Compound	Symmetry	Case	Method	Remark	Valence band maximum below the vacuum level [eV]	experiment
indium monotelluride	-	2D form	MS2	-	5.59	-
ScAlPAs	#31	(100)-oriented surface, film 8.2 angstroms in thickness	PBE	doubtful: the cells may differ in a second way, such as a distortion that only some of them made, so their differences needn't come from the stated change	4.61	-
LaRhO3	Pnma	(001) surface, 10.9 Å film	PBEsol	-	4.28	-
SnGe₂S₃	#156	(112̄0)-oriented surface, film 3.8 angstroms in thickness	PBEsol	-	4.92	-
Janus SnSSe	-	2D form, 3-layer stack	PBEsol+D3	doubtful	6.65	-
monoclinic hafnium oxide	-	(001)-oriented surface, film 10.5 angstroms in thickness	PBEsol	doubtful: a label or description may not fit the structure that was computed	7.23	-
arsenic telluride	#12	2D form, 1-layer slab	PBE+D3(BJ)	-	4.72	-
cesium triiodide	#62	(001)-oriented surface, film 15.1 angstroms in thickness	PBE	-	5.95	-
zinc-blende SiGe	#216	(110)-oriented surface, film thickness: 9.8 Å, termination: H	r²SCAN	-	4.63	-
BaPbSSe	R3m	(11-20) surface, 6.8 Å film	WC	-	3.75	-
Mg₂SSe	#156	(112̄0)-oriented surface, film 6.2 angstroms in thickness	PBEsol	-	5.84	-
AlBP₂	#156	(112̄0)-oriented surface, film 7.0 angstroms in thickness	PBE	-	5.23	-
zirconium disulfide	-	2D form	PBEsol	-	6.35	-
3C-gallium phosphide	-	(110)-oriented surface, film 17.3 angstroms in thickness	HSE06@PBE	-	5.74	ionisation energy = 6.01 eV ((110) face)
Y₂GeI₂	#166	2D form, 3-layer stack	rVV10	-	4.58	-
zinc-blende aluminum antimonide	-	(110)-oriented surface, film 4.4 angstroms in thickness	r2SCAN+D3(BJ)	-	5.36	ionisation energy = 5.22 eV (single crystal, (110) face, 2e+17 carriers per cm³, 300 K, p-type, photoemission threshold)
HInO2	Pmn21	(100) surface, 16.7 Å film	HSE06@PBE	-	7.75	-
magnesium metasilicate	-	thin (100)-oriented layer, approximately 10 Å thick, indexed in the ordered unit cell, with Ge on the outermost Si sites	PBEsol	-	6.68	-
cubic cadmium sulfide	#216	(110)-oriented surface, film 12.4 angstroms in thickness	PBE	-	5.96	CdS (phase not stated): ionisation energy = 6.7 eV (single crystal, (110) face, 1x1 surface)
In₂CS	#160	(112̄0)-oriented surface, film 3.8 angstroms in thickness	PBEsol	-	5.22	-
GeSiO₄	#4	(001)-oriented surface, film 7.0 angstroms in thickness	LDA	-	8.06	-
AgBiAsI	#160	(112̄0)-oriented surface, film 10.4 angstroms in thickness	PBEsol	doubtful: the cells may differ in a second way, such as a distortion that only some of them made, so their differences needn't come from the stated change	5.18	-
LaSeBr	#62	(010)-oriented surface, film 6.8 angstroms in thickness	PBE	-	5.87	-
1T-tin diselenide	#164	2D form, 3-layer stack	r2SCAN+rVV10	-	6.24	-
SrCaSi	#62	(001)-oriented surface, film 18.0 angstroms in thickness	HSE06@PBE	-	2.66	-
indium(I) iodide	#63	(010)-oriented surface, film 18.7 angstroms in thickness	PBE+SOC	-	4.77	-
Li₄AlTaO₆	#38	(010)-oriented surface, film 5.2 angstroms in thickness	vdW-DF-C09	-	5.22	-
2H-silicon carbide	-	(101̄0)-oriented surface, film thickness: 8.0 Å, termination: H	PBEsol	-	4.96	-
Cd₂PI	#156	(112̄0)-oriented surface, film 4.3 angstroms in thickness	PBEsol	-	5.69	-
SnSb₂Te₄	#166	2D form, 2-layer stack	rev-vdW-DF2	-	4.86	-
RbAgHfTe₃	#11	(001)-oriented surface, film 10.0 angstroms in thickness	PBEsol	-	5.03	-
GeSe	-	sheet	r²SCAN	-	4.64	-